DFT results

compound	space group	case	functional	remark	result	experimental value
CoNi<sub>3</sub>Ge<sub>2</sub>Si<sub>2</sub>	Pm	-	AM05	-	density of states within about 0.2 eV of the Fermi level 0.290 states/eV per atom	-
orthorhombic tridymite (silica)	C222<sub>1</sub>	-	PBE	-	lattice constant a 5.042 Å; lattice constant b 8.898 Å; lattice constant c 8.397 Å; density 2.119 g/cm³; mean distance to the nearest neighbour 1.620 Å; shortest distance from Si to its first shell of neighbours 1.616 Å	a = 5.034, b = 8.755, c = 8.212 Å (diffraction, on the paper's own axes), density 2.26 g/cm³ (α-tridymite)
Zn3SeTe2	P3m1	-	Stillinger-Weber (force field)	-	bulk modulus 67 GPa	-
SnMoSe<sub>4</sub>	P-3m1	-	PBE	-	density of states within about 0.4 eV of the Fermi level 0.283 states/eV per atom	-
ZrTi<sub>3</sub>O<sub>8</sub>	C222	-1% uniaxial strain along [001]	MACE-MPA-0 (machine-learned potential)	-	volume 12.6 Å³ per atom	-
TaNbO5	Pm	-	PBE	-	volume 14.1 Å³ per atom	-
TiSiC<sub>2</sub>	P3m1	P3m1 order with 25% unlike pairs	MACE-MPA-0 (machine-learned potential)	-	energy relative to the P63mc order -20.54 meV/atom	-
BiGa<sub>3</sub>N<sub>4</sub>	Pm	-	PET-MAD-S 1.6 (machine-learned potential)	-	formation energy -0.12 eV per atom	-
NbSi<sub>7</sub>C<sub>4</sub>Ge<sub>4</sub>	P3m1	-	PBE	-	density of states within about 0.4 eV of the Fermi level 0.319 states/eV per atom	-
covellite CuS	P63/mmc	at 2.5 GPa	PBEsol	-	density of states within about 0.4 eV of the Fermi level 0.286 states/eV per atom	-
L10 NiFe	P4/mmm	-	CHGNet 0.3.0 (machine-learned potential)	without LO-TO splitting	highest zone-center phonon frequency 155 cm⁻¹	-
rubidium iodide	Pm-3m	on the lattice of KI	LDA	without LO-TO splitting	highest zone-center phonon frequency 93 cm⁻¹	RbI (Fm-3m): highest zone-centre phonon 76 cm⁻¹ (film, far-infrared transmission)
SnSi<sub>3</sub>C<sub>2</sub>Ge<sub>2</sub>	Pmm2	+3% biaxial strain in the (001) plane	SCAN	-	density of states within about 0.2 eV of the Fermi level 0.222 states/eV per atom; energy relative to the unstrained cell 16.48 meV/atom; mean in-plane stress, positive in tension 5.014 GPa	-
hexagonal boron nitride	-	-	r²SCAN+rVV10	doubtful: it includes the strain energy of another functional's geometry	formation energy -1.45 eV per atom	formation enthalpy -1.308 eV/atom (hexagonal, 298 K)
WMo<sub>3</sub>Se<sub>8</sub>	Imm2	-	rev-vdW-DF2	doubtful	hole mass (harmonic mean over directions) 0.976 m_e	-
barium titanium sulfide	P3m1	-	MACE-MPA-0 (machine-learned potential)	without LO-TO splitting	highest zone-center phonon frequency 406 cm⁻¹	BaTiS3 (hexagonal room-temperature phase, P63cm): highest zone-centre phonon 385 cm⁻¹ (300 K, polarized Raman)
CdHgTe<sub>2</sub>	P3m1	+3.6% shear strain between [11-20] and [1-100]	Stillinger-Weber (force field)	-	energy relative to the unstrained cell 2.369 meV/atom; shear stress 0.625 GPa	-
Ta3NbO10	P4mm	-	PW91	-	theoretical band gap 1.33 eV	-
LaYAl2O6	P4/mmm	-	PBEsol	-	formation energy -3.35 eV per atom	-
ScBiSe<sub>2</sub>Te	R3m	-	LDA	-	volume 26.8 Å³ per atom	-
IrNi<sub>3</sub>Ge<sub>4</sub>	P2<sub>1</sub>/m	-	PBE	-	density of states within about 0.4 eV of the Fermi level 0.366 states/eV per atom	-
CoFe	P4/mmm	-	PBEsol	-	volume 10.8 Å³ per atom	CoFe (Pm-3m): volume 11.66 Å³/atom (diffraction)
Cd<sub>2</sub>HgZnS<sub>4</sub>	P3m1	-1% uniaxial strain along [11-20]	PBE	-	volume 24.8 Å³ per atom	-
delafossite YCuO<sub>2</sub>	R-3m	+1% uniaxial strain along [0001]	PBEsol	-	static dielectric constant 11.0	-
Nb<sub>2</sub>CrSe<sub>4</sub>	C2/m	-1% uniaxial strain along [100]	PBEsol	doubtful	theoretical band gap 0.00 eV	-
Pb<sub>6</sub>SSe<sub>2</sub>Te<sub>3</sub>	C2/m	-	LDA	doubtful	hole mass (harmonic mean over directions) 0.095 m_e	-
HfTi3Si4	Pmc21	-	PET-OMAD-S (machine-learned potential)	-	energy relative to the P21/m order 3.757 meV/atom	-
WVSeTe<sub>3</sub>	P3m1	on the lattice of WMoSeTe3	rev-vdW-DF2	-	largest spin moment on one atom 0.792 μB	-
Ti2GaSeS2	C2	+2.4% uniaxial strain along [010]	PBE	-	density of states within about 0.2 eV of the Fermi level 0.664 states/eV per atom; energy relative to the unstrained cell 2.245 meV/atom; uniaxial stress, positive in tension 1.560 GPa	-
GaSbSeTe2	-	sheet	PBEsol	doubtful	ionization potential 5.09 eV	-
VWN<sub>2</sub>	Imm2	+2.4% uniaxial strain along [001], other dimensions held	r²SCAN+rVV10	-	density of states within about 0.2 eV of the Fermi level 0.539 states/eV per atom; mean Fermi velocity 3.724 10⁵ m/s	-
BST50	Fm-3m	+1.12% shear strain between [001] and [110]	optB88-vdW	-	theoretical smallest direct gap 1.702 eV	BaSrTi2O6 (alloy, Pm-3m): smallest direct gap 3.96 eV (film, optical transmittance)